Calculated properties

formula  space group  case  theory  remark  result  experimental value
RbNaSi4O9  R3, No. 146  -  r2SCAN  -  mean atomic volume 15.7 A^3/atom  -
Cu4Mo5O17  P-1  (1-10) surface  r2SCAN  -  surface energy σ 0.40 J/m²  -
RuIrSiP  P21/c  (011) surface  r2SCAN  -  surface energy σ 1.78 J/m²  -
Sc19Ti13N32  R32, No. 155  -  r2SCAN  -  mean atomic volume 10.5 A^3/atom  -
PbLa7GaAl7O24  P1, No. 1  -  r²SCANh  -  calculated band gap 1.74 eV  -
RbSrBiF6  Cm, No. 8  -  r²SCAN+U  -  formation enthalpy -3.25 eV atom⁻¹  -
Ca3Y7Ge6  P312, No. 149  -  r2SCAN  -  bulk modulus 63 GPa  -
TaPd12Tl3  P4/mmm, No. 123  -  r2SCAN  -  formation enthalpy -0.33 eV atom⁻¹  -
Cs8Sn7PoI8O48  P312, No. 149  -  r²SCANh  -  mean atomic volume 18.5 A^3/atom  -
NiBi3  Pnma, No. 62  -  r2SCAN  -  modulus of rigidity 9 GPa; elastic modulus (E) 24 GPa  -
DyOF (dysprosium oxyfluoride)  P4/nmm, No. 129  (100) surface  r2SCAN  -  surface energy σ 1.08 J/m²  -
ZnSi3C2N2  P-4m2, No. 115  -  r2SCAN  -  r2SCAN electronic dielectric constant 5.66  -
Sr3V2O8 (strontium orthovanadate)  R-3, No. 148  -  HSE06  -  calculated band gap 5.35 eV  Sr3V2O8 (R-3m): band gap = 3.75 eV (powder, UV-vis diffuse reflectance)
Ba2Bi (001)  I4/mmm, No. 139  -  r²SCAN+rVV10  -  WF 1.74 eV  -
CsDySe2  R-3m  -  HSE06  4f levels left out  calculated band gap 2.56 eV  -
warwickite-type MgScO(BO3)  -  -  a hybrid's calculation of manganese's light (HSE06 ΔSCF on r²SCAN+U's structure, scaled to measurement)  -  Mn²⁺ photoluminescence (PL) energy 1.87 eV  -
GdSiS3  P21/c, No. 14  -  HSE06  -  calculated band gap 2.96 eV  -
NaGeP  R3m  -  HSE06+D3  -  mean atomic volume 20.6 A^3/atom  -
Si  P-31m  -  r2SCAN  -  magnetic moment per atom 0.00 Bohr magnetons per atom  -
Bi2Zn3B7N7  P3, No. 143  -  r2SCAN  -  mean atomic volume 22.0 A^3/atom  -
BaSrCeO4  Pnma, No. 62  ion: Cu, by: interstitial, directions: 1  a search for hops corrected in HSE06 (with a learned potential, which alone relaxed some or all structures)  -  HSE06 migration barrier of interstitial Cu along the lowest-energy path 0.88 eV  -
Zr5Si4  P63/mcm, No. 193  -  r2SCAN  -  magnetic moment per atom 0.00 Bohr magnetons per atom  -
Ni2Ga2Ge (10-12)  P63/mmc, No. 194  NSP calculation  r2SCAN  -  WF 4.36 eV  -
AgScTe2  P3m1  (01-12) surface  r²SCAN+rVV10  -  surface energy σ 0.41 J/m²  -